formula  space group  case  lab value  functional  remark  result
Mn1 Se1 Te1 Zn1  R-3m, No. 166  NSP calculation  -  PBEsol  -  theoretical energy band gap 0.00 eV
hcp copper  P6_3/mmc, No. 194  -  Cu (Fm-3m): volume 11.81 Å³/atom (diffraction)  EAM (force field)  -  mean atomic volume 12.0 Å3/atom
Hf3 N5 Zr2  C2/m, No. 12  (001) plane strained biaxially by +4.5%  -  PBE  -  theoretical energy band gap 0.00 eV
Cr1 F1 O1  -  sheet  -  MACE-MPA-0 (machine-learned potential)  without LO-TO splitting  highest phonon wavenumber at q = 0 (without LO–TO splitting) 555 cm⁻¹
TiTaNb2N4  P4/mmm  -  -  PBEsol  -  ΔH_f -1.34 eV per atom
Fe1 S4 Sb2  Pnma, No. 62  under 3 GPa pressure  Fe1 S4 Sb2 (Pnma) at ambient pressure: volume 21.65 Å³/atom (diffraction)  r²SCAN  doubtful  mean atomic volume 19.2 Å3/atom
Ag4 Cu3 In3  Amm2, No. 38  under 20 GPa pressure  -  r²SCAN+D4  -  density of states within about 0.2 eV of the Fermi energy 0.233 states/eV per atom
C2 Li2 Pt1  P-3m1, No. 164  +1% axial strain in the [11-20] direction  -  LAK  -  strain energy 0.140 meV per atom; uniaxial stress (tension positive) 0.318 GPa
Ge1 Ni4 Si3  Pm, No. 6  (001) plane strained biaxially by +2%  -  PBE  -  mean atomic volume 12.9 Å3/atom
Al3GaAs4  P-43m  -0.75% biaxial strain in the (111) plane  -  PBEsol  without LO-TO splitting  highest phonon wavenumber at q = 0 (without LO–TO splitting) 377 cm⁻¹
Ag1 Au3 Sn4  Pmma, No. 51  -  -  PBE  -  theoretical energy band gap 0.00 eV
LiNbSe3  R-3c  -  -  PET-OMAD-S (machine-learned potential)  -  ΔH_f -0.70 eV per atom
MnFe2  C2/m  -2.4% uniaxial strain along [001]  -  PBEsol  -  longest Mn–neighbour distance in the first coordination sphere 2.468 angstrom; mean transverse strain ε_trans 0.490 %
Al1 As1 Ga1 Sb1  P3m1, No. 156  (0001) plane strained biaxially by -2%  -  MACE-MPA-0+D3(BJ) (machine-learned potential)  -  mean atomic volume 24.8 Å3/atom
B2 cobalt aluminide  Pm-3m, No. 221  under 20 GPa pressure  CoAl (Pm-3m) at ambient pressure: band gap 0 eV (metallic, no gap)  AM05  -  theoretical energy band gap 0.00 eV
Hf3ZrO8  P-1  -  -  SevenNet-l3i5 (machine-learned potential)  -  ΔH_f -3.45 eV per atom
Al2 Ga2 N3 Sb1  P3m1, No. 156  -  -  PET-OMat-S (machine-learned potential)  without LO-TO splitting  highest phonon wavenumber at q = 0 (without LO–TO splitting) 699 cm⁻¹
half-Heusler TiPtGe  -  (111) plane strained biaxially by +1%  -  PBE  -  mean atomic volume 18.2 Å3/atom
Ba2ZrHfO6  Fm-3m  -  -  PBE  -  theoretical direct gap E_g,dir 3.357 eV
Ca1 Na2 O4 Sn1  C2/m, No. 12  (010) plane strained biaxially by -0.8%  -  LDA  -  half-trace of the in-plane stress tensor (compression negative) -1.466 GPa
Co1 Fe2 Pt1  Amm2, No. 38  -1.5% axial strain in the [001] direction  -  r²SCAN  -  density of states within about 0.4 eV of the Fermi energy 0.821 states/eV per atom; spin polarisation in the vicinity of the Fermi level -67.71 %; largest on-site spin moment 3.138 μB
O8 Si3 Sn1  C2, No. 5  -  -  LDA+U  -  average electron effective mass 0.64 m₀
Ag3 Au1  Cmmm, No. 65  +1.5% axial strain in the [001] direction  -  rSCAN  -  density of states within about 0.2 eV of the Fermi energy 0.266 states/eV per atom
B5 In1 P2 Sb4  P3m1, No. 156  -  -  MACE-MPA-0 (machine-learned potential)  -  min. optical phonon freq. at Γ (imag. as negative) 37.60 cm⁻¹